First-principles data

Task: estimate the PET-OMat-S (machine-learned potential) result for Y2ScCu [No. 99] (remark: without LO-TO splitting).
Answer: highest zone-center phonon frequency 167 cm-1

Q: What does r2SCAN give for MgCd2SSe2 [No. 36]?
A: The hole mass (harmonic mean over directions) is 0.482 m_e.

Measurements on unstrained Li2O (Fm-3m) find a band gap of 8.0 eV.
Q: What does HSE06 give for antifluorite lithium oxide (+2.4% uniaxial deformation along [110])?
A: The calculated band gap is 6.53 eV.

Task: estimate the HISS result for PbZn2SeTe2 [No. 8].
Answer: calculated band gap 1.64 eV

Q: What does PET-OMat-S (machine-learned potential) give for Ni2InSb [No. 187] (remark: without LO-TO splitting)?
A: The highest zone-center phonon frequency is 245 cm-1.

Task: estimate the r2SCAN result for Al4PAs3 [No. 38].
Answer: mean electron effective mass 0.31 m_e

Task: estimate the MACE-MPA-0 (machine-learned potential) result for CaAu4P2 [No. 166] (remark: without LO-TO splitting).
Answer: highest zone-center phonon frequency 153 cm-1

Q: What does r2SCAN give for BeCdGeS3O [No. 1] ((010) plane strained biaxially by -1%)?
A: The lowest optical phonon at the zone centre (negative if imaginary) is 81.42 cm⁻¹, the mean electronic relative permittivity is 5.222 and the long-wavelength refractive index (mean over directions) is 2.285.

Task: estimate the r2SCAN result for Ca2CuB [No. 160].
Answer: resistivity from phonons at 300 K (in the basal plane) 21.16 μΩ cm, resistivity from phonons at 300 K (along c) 56.66 μΩ cm, electron-phonon coupling constant λ 0.350 and electrons' mean free path at 300 K 8.139 nm

Task: estimate the PET-OMat-S (machine-learned potential) result for CaPdAu [No. 74].
Answer: volume 20.4 Å³/atom

Task: estimate the PBEsol result for LaAgAlIn [No. 216].
Answer: volume 22.5 Å³/atom

Q: What does HSE06 give for HfPtPdAu [No. 119] (at the lattice parameters of HfPtPdCu)?
A: The lowest optical phonon at the zone centre (negative if imaginary) is 131.4 cm⁻¹.

Task: estimate the r²SCAN+rVV10 result for ScSb3Se3Te3 [No. 6] (remark: without LO-TO splitting).
Answer: highest zone-center phonon frequency 231 cm-1

Task: estimate the CHGNet 0.3.0+D3(BJ) (machine-learned potential) result for Ag5BrI4 [No. 139] ((110) plane strained biaxially by -1%).
Answer: volume 26.6 Å³/atom

Q: What does r2SCAN give for CsRbH2S2 [No. 6] ((100) plane strained biaxially by +1.5%)?
A: The volume is 29.4 Å³/atom.

Q: What does PBEsol give for BN [F-43m] (+4.5% shear strain between [110] and [001])?
A: The lowest optical phonon at the zone centre (negative if imaginary) is 984.8 cm⁻¹.

When CdZn5Se6 (alloy, F-43m) is measured, the band gap is 2.43 eV (295 K, free-exciton photoluminescence).
Task: estimate the DD-RSH-CAM result for CdZn5Se6 [R3m].
Answer: calculated smallest direct gap 2.414 eV

Q: What does HISS give for MgLaZn2Cd [No. 119]?
A: The calculated band gap is 0.00 eV.

Task: estimate the HSE06 result for MgCuNiAl [No. 216].
Answer: density of states within about 0.2 eV of the Fermi level 0.275 states/eV per atom, mean Fermi velocity 11.36 10⁵ m/s, shear modulus (Hill average) 55.67 GPa, Young's modulus (Hill average) 143.1 GPa, elastic constant C11 153.3 GPa and elastic constant C12 90.01 GPa

Q: What does PBEsol give for HfIn2Zn [No. 119]?
A: The elastic Debye temperature is 261.1 K.

Q: What does r2SCAN give for CaSn3Te4 [No. 221]?
A: The bulk modulus is 44 GPa.

Task: estimate the r2SCAN result for Ti4AuAg [P4/mmm].
Answer: volume 17.0 Å³/atom

Task: estimate the AM05 result for MnFePt2 [I-4m2].
Answer: density of states within about 0.2 eV of the Fermi level 0.787 states/eV per atom, mean Fermi velocity 2.933 10⁵ m/s, spin polarisation near the Fermi level 56.73 % and largest spin moment on one atom 3.281 μB

Q: What does HSE06 give for Sr2AuAg [No. 123]?
A: The calculated band gap is 0.00 eV.

Task: estimate the PBEsol result for Na3AgI3Br [Pm-3m] (remark: doubtful).
Answer: hole mass (harmonic mean over directions) 0.428 m_e

Q: What does r2SCAN give for LaAuZnAl2 [No. 119]?
A: The resistivity from phonons at 300 K (in the basal plane) is 17.99 μΩ cm, the resistivity from phonons at 300 K (along c) is 15.63 μΩ cm, the electron-phonon coupling constant λ is 0.405 and the electrons' mean free path at 300 K is 8.586 nm.

Task: estimate the HSE06 result for In3Al2N4As [No. 160] ((10-10) plane strained biaxially by -2%).
Answer: volume 15.2 Å³/atom

Q: What does HSE06 give for scheelite strontium tungstate (uniaxial strain ∥ [110]: +1.6%, transverse dimensions constant)?
A: The calculated smallest direct gap is 6.048 eV.

Task: estimate the r2SCAN result for Sr5S4Se [No. 12].
Answer: bulk modulus 51 GPa

Q: What does SCAN give for WFe4 [No. 139] (remark: doubtful: it includes the strain energy of another functional's geometry)?
A: The formation energy is 0.03 eV/atom.

Q: What does PET-MAD-S 1.6 (machine-learned potential) give for AlBP2 [P3m1] (-2% uniaxial strain along [11-20])?
A: The volume is 15.7 Å³/atom.

Task: estimate the r²SCAN+D3(BJ)-ATM result for NaPtPS2O2 [No. 46].
Answer: hole mass (harmonic mean over directions) 2.643 m_e and highest zone-centre vibration of the computed cell 1043 cm⁻¹